Pd3Cu2In2 (R-3m) / HLE17 / computed VBM–CBM gap 0.00 eV
CuAgNa₂Te₂ (#187) / mBEEF / reciprocal of the direction-averaged inverse hole effective mass 0.141 m0
Ga₂TeSe₄ (#87), +2% uniaxial strain along [001] / PET-MAD-S 1.6 (machine-learned potential) / ΔE vs. the undeformed cell 2.427 meV per atom / longitudinal stress in uniaxial tension (+) or compression (−) 1.458 GPa
CoTa (#123), on the lattice of TaPd / HSE12s / DOS within ~0.2 eV of EF 0.633 states/eV per atom / DOS spin polarization near EF 14.03 % / elastic modulus C11 285.5 GPa / elastic modulus C12 112.9 GPa / elastic modulus C13 97.76 GPa / elastic modulus C33 -71.30 GPa
Kr (R-3m) / HSE06+D3 / computed VBM–CBM gap 8.65 eV; vs expt.: Kr (solid, Fm-3m): band gap 11.7 eV
Cr7Sn (Pm-3) / r²SCAN+rVV10 / R at 589 nm 64.80 % / real refractive index (589 nm) 3.346 / absorption index k at 589 nm 4.374 / real refractive index (193 nm) 1.079 / absorption index k at 193 nm 2.416
Al₄Co₃Rh (#123), +0.75% uniaxial strain along [001] / MACE-MPA-0 (machine-learned potential) / ΔE vs. the undeformed cell 0.436 meV per atom / longitudinal stress in uniaxial tension (+) or compression (−) 1.525 GPa
La2Te2S (R-3m), +3% biaxial strain in the (0001) plane / HSE06+D3 / computed minimum vertical band gap 2.068 eV / reciprocal of the direction-averaged inverse hole effective mass 1.318 m0 / ΔE vs. the undeformed cell 11.47 meV per atom / half-trace of the in-plane stress tensor (compression negative) 1.686 GPa
Sr₃As₂ (#167) / PET-OMat-S (machine-learned potential) (remark: without LO-TO splitting) / highest Γ-point phonon frequency 156 cm⁻¹
PdCs₂Se₂ (#71) / HSE06 / computed minimum vertical band gap 2.370 eV
La2Cu2AlInGa4 (Pmm2), on the lattice of La2Au2AlInGa4 / r2SCAN / average nearest-neighbour interatomic distance 2.667 Å / ⟨d⟩ from the Cu site to its 5 NNs 2.542 Å
Zn₂Hg₂S₃Te (#8) / PBEsol / mean atomic volume 24.3 A^3/atom
HgMg₂SSe₂ (#36) / SevenNet-l3i5 (machine-learned potential) / lowest zone-centre optic mode frequency (negative when imaginary) 35.19 cm⁻¹
Bi₃AuO₆ (#10) / r2SCAN / D_calc 9.863 g/cc / average nearest-neighbour interatomic distance 2.146 Å / unit cell dimension a 3.972 Å / b-axis lattice constant 5.669 Å / unit-cell parameter c 6.989 Å / β angle of the conventional unit cell 100.2 deg
CaIn2O4 (Fd-3m) / HSEsol / computed minimum vertical band gap 3.437 eV; vs expt.: CaIn2O4 (Pnma): band gap 3.2 eV (powder, approximate, RuO2-loaded photocatalyst)
C₄F₆ (#166) / r²SCAN+D3(BJ) (remark: doubtful) / CBM effective mass 8.45 m0
MnCrAs₂ (#31), +1% biaxial strain in the (100) plane / HSE06 (remark: doubtful: it relaxed to a cell whose proportions differ from the given one's by over 8%) / mean atomic volume 17.9 A^3/atom
SrCaBi4O8 (Cm) / SCAN+rVV10 / median of the energy distribution of optical transitions 6.314 eV
Zn₂Be₂MgS₅ (#160), R3m order with 20% unlike pairs / r2SCAN / computed VBM–CBM gap 3.35 eV
BiBr₃ (#14), +1% uniaxial strain along [010], other dimensions held / PBE0@PBE / computed minimum vertical band gap 4.122 eV
Mg2Zn5STe6 (Cm) / r2SCAN / mean atomic volume 28.5 A^3/atom
AgAuF₆ (#149) / r2SCAN (remark: doubtful) / reciprocal of the direction-averaged inverse hole effective mass 1.356 m0
IrBaRb₂O₄ (#115) / PBEsol / computed VBM–CBM gap 0.34 eV
CuLiMgSiSTe₃ (#1) / HSE06 / unit cell dimension a 5.981 Å / b-axis lattice constant 5.990 Å / unit-cell parameter c 7.121 Å / D_calc 4.264 g/cc / average nearest-neighbour interatomic distance 2.389 Å
Fe₈Zr₂SiGe₃ (#38), spins ferromagnetic / r2SCAN / mean atomic volume 14.0 A^3/atom
BaCaNH (P63mc), +1.2% uniaxial strain along [0001] / vdW-DF-cx / computed VBM–CBM gap 1.84 eV
FeCa₂O₃Br (#129) / r²SCAN+D3(BJ) (remark: not the ground state) / net magnetization 0.67 μB/atom
HfZr2O (C2) / PBEsol / DOS within ~0.2 eV of EF 0.659 states/eV per atom
FeAlNa₂O₄ (#10) / PBEsol / highest spin magnetic moment among all atomic sites 3.859 μB
Al₅GaCo₆ (#65), +1% biaxial strain in the (001) plane / HSE06 / mean atomic volume 11.3 A^3/atom
TiZr₃Se₈ (#65), +1.5% uniaxial strain along [010] / sX-LDA / computed minimum vertical band gap 0.265 eV
Mn₂SeTe (#8) / PBE0 / computed VBM–CBM gap 3.13 eV; vs expt.: Mn2SeTe (alloy, P63mc): band gap 2.7 eV (film, UV-visible optical transmission)